When Ca4Ir (I4_1/amd, no. 141) is calculated with r2SCAN, the atomic volume is 33.6 Å³/atom.
When InAu2Sb (Pmma) is calculated with BEEF-vdW, the atomic volume is 24.8 Å³/atom.
When CsAgRuBr6 (P312, no. 149) is calculated with PBEsol, the atomic volume is 35.9 Å³/atom.
When Sc3Mn2IrSn2Ge (Pm) is calculated with PBEsol, the atomic volume is 17.9 Å³/atom.
When Mg2P2O7 (C2/m) is measured, the volume is 10.69 Å³/atom (diffraction). We ran r2SCAN on beta-Mg2P2O7 and found that its atomic volume is 10.6 Å³/atom.
When Y3Cu2In3 (P-62m, no. 189) is calculated with PBEsol, the atomic volume is 22.1 Å³/atom.
We ran MACE-MPA-0 (machine-learned potential) on Ir2SbAsTe2 (P2_1, no. 4) and found that its atomic volume is 21.6 Å³/atom.
Measurements on CaNb2O6 (Pbcn) find a volume of 12.41 Å³/atom (diffraction). We ran PET-MAD-S 1.6+D3(BJ) (machine-learned potential) on CaNb2O6 (C2/m, no. 12) (remark: doubtful: the cells may differ in a second way, such as a distortion that only some of them made, so their differences needn't come from the stated change) and found that its atomic volume is 13.6 Å³/atom.